Calculated properties

In the lab, unstrained BN (hexagonal layered (h-BN), P63/mmc) shows a highest zone-centre phonon of 1365 cm⁻¹ (powder, Raman spectroscopy). When w-boron nitride in #186 (shear strain of +0.75% between the [11$\bar{2}$0] and [1$\bar{1}$00] directions) is calculated with DFT (r2SCAN) (remark: without LO-TO splitting), the highest zone-center phonon is 1145 cm-1. When HP3-silicon(IV) sulfide (+1% strain applied along the [100] axis) is calculated with MN12-SX, the calculated band gap is 4.20 eV. When In$_2$Au$_3$Ni in #164 is calculated with DFT (PBEsol), the density of states within about 0.2 eV of the Fermi level is 0.326 states/eV per atom. When AlGa$_4$TlSb$_6$ in #156 is calculated with DFT (PBEsol), the volume is 29.9 Å³/atom. When SbNO in #81 is calculated with sX-LDA, the calculated band gap is 1.82 eV. We ran PET-OMAD-S (machine-learned potential) on Sc2InN3 in P-3m1 and found that its elastic constant C44 is 93.63 GPa, its Poisson's ratio (Hill average) is 0.256, its longitudinal speed of sound in a polycrystal is 7.710 km/s, its transverse speed of sound in a polycrystal is 4.416 km/s and its elastic Debye temperature is 645.0 K. When PtNa$_2$IBr$_5$ in #1 is calculated with PET-MAD-S 1.6+D3(BJ) (machine-learned potential), the formation energy is -1.18 eV/atom. We ran DFT-LDA on Ti$_2$HfPb$_3$O$_9$ in #99 and found that its calculated smallest direct gap is 2.555 eV. When ordered Si$_{0.625}$Ge$_{0.375}$ in #8 is calculated with DFT-LDA, the volume is 20.3 Å³/atom. We ran DFT (r2SCAN) on HgCd2S2Se in Imm2 and found that its bulk modulus is 57 GPa. When Al$_3$PtCu$_2$ in #65 is calculated with TM, the density of states within about 0.2 eV of the Fermi level is 0.262 states/eV per atom. When Al$_3$CuMo$_4$ in #156 is calculated with DFT (r2SCAN), the density is 7.263 g/cm³, the mean distance to the nearest neighbour is 2.700 Å, the lattice constant a is 2.785 Å, the lattice constant c is 17.98 Å and the mean distance from the Mo site to its 12 nearest neighbours is 2.800 Å. We ran optB88-vdW on AlAg$_4$Y in #216 and found that its formation energy is -0.17 eV/atom. When NiIrW$_2$ in #25 (+3% strain applied along the [100] axis) is calculated with DFT (PBEsol) (remark: doubtful), the energy relative to the unstrained cell is 17.32 meV/atom. When ordered Sc$_{0.5}$In$_{0.5}$N in #10 is calculated with DFT (r2SCAN), the mean distance from the In site to its 6 nearest neighbours is 2.316 Å. When Ni$_4$PdW in #216 is calculated with SevenNet-0 (machine-learned potential), the longitudinal speed of sound in a polycrystal is 5.134 km/s, the transverse speed of sound in a polycrystal is 2.535 km/s and the elastic Debye temperature is 369.8 K.